vdW-DF-C09 predicts that TaMoNiAl (F-43m) has a ΔHf of -0.15 eV atom⁻¹.
DFT-LDA predicts that La6GeAs2 (Amm2) (remark: doubtful: it includes the strain energy of another functional's geometry) has a ΔHf of -0.87 eV atom⁻¹.
MACE-MPA-0 (machine-learned potential) predicts that CrTa4NbB6 (P2/m) has a ΔHf of -0.52 eV atom⁻¹.
EAM (force field) gives Ni5Co5Fe2 (C2/m) (+1% equibiaxial strain in (010)) an E(ε) − E(0) of 0.946 meV atom⁻¹ and a ⟨σ∥⟩ (tension positive) of 1.291 GPa.
r2SCAN meta-GGA predicts that Al2CrZr3C2 (P3m1) has a ΔHf of -0.55 eV atom⁻¹.
DFT (PBEsol) predicts that breathing pyrochlore Cr4InCuSe8 (FM configuration) has an a of 10.51 Å, a density ρ of 5.832 g cm⁻³ and a mean NN distance of 2.483 Å. Experimentally, Cr4InCuSe8 (cubic breathing-pyrochlore spinel, Cu/In ordered, F-43m) has a = 10.555 Å (150 K, neutron powder diffraction).
r2SCAN+SOC predicts that Ca2MnO4 (dicalcium manganate) (I4/mmm) (remark: not the ground state) has a magnetization M of 0.43 Bohr magnetons per atom.
r2SCAN+D3(BJ) gives Bi2Au2O2SSe (P4mm) an orientationally averaged effective hole mass (harmonic average) of 0.349 m_0.
MACE-MPA-0 (machine-learned potential) gives Pd8Mo (I4/mmm) a bulk modulus of 173 GPa.
PBEsol+DMFT predicts that PdCoY2C (P4/mmm) has a calculated band gap of 0.00 eV.
PET-MAD-S 1.6+D3(BJ) (machine-learned potential) predicts that MgPbHg2Te4 (I-42m) has a volume per atom of 37.4 Å³/atom.
DFT (PBEsol) gives HgCs2Se2 (C2/m) (+1.2% equibiaxial strain in (001)) a longest Hg bond length in the first coordination shell of 2.434 Å and a (001) out-of-plane strain of -0.924 %.
G0W0+BSE gives GaBr2 (C2/m) (at 3 GPa) a reflectivity at 589 nm of 14.17 % and an index of refraction n for 589 nm light of 2.207.
DFT (PBEsol) gives Ti4AuTl3 (P4/mmm) a ΔHf of -0.08 eV atom⁻¹.
SCAN predicts that ZnFeSr2O6 (Fm-3m) has a DOS within ~0.2 eV of EF of 0.415 states/eV per atom, a degree of spin polarisation around EF of -96.08 % and a highest spin moment of any atom of 2.386 Bohr magnetons.
HSE06 hybrid DFT predicts that Ga4CoRu3La2 (P-4m2) has a volume per atom of 18.5 Å³/atom.
r2SCAN meta-GGA predicts that FeSc4 (I4/m) (+3% strain along the [001] axis, no transverse cell relaxation) has a mean NN distance of 2.716 Å, a smallest first-neighbour distance of iron of 2.716 Å and a longest Fe bond length in the first coordination shell of 2.716 Å.
PET-OMAD-S (machine-learned potential) gives Au2PtCd3 (P4/mmm) a bulk modulus of 122 GPa.
DFT (PBEsol) gives Co2La (Fd-3m) (AFM stacking of FM (001) layers) a density ρ of 9.414 g cm⁻³ and a mean NN distance of 2.665 Å.
PBEsol+SOC predicts that AlFe3Nb2 (P4/mmm) has a magnetization M of 0.17 Bohr magnetons per atom.
r2SCAN meta-GGA predicts that ScPTe (P4/nmm) has a volume per atom of 23.1 Å³/atom.
DD-r2SCANH gives theta-aluminum(III) oxide a calculated band gap of 8.46 eV. Experiment gives it a band gap of 7.4 eV (θ).
MACE-MPA-0 (machine-learned potential) predicts that Ni4PdCo2 (I4mm) has a ΔHf of 0.04 eV atom⁻¹.
HSE06+BSE predicts that C10H10O4S2 (P-1) (under an applied pressure of 8 GPa) has an electron–hole binding energy of the lowest direct excitonic state of 0.797 eV and a BSE refractive index at 589 nm of 2.178.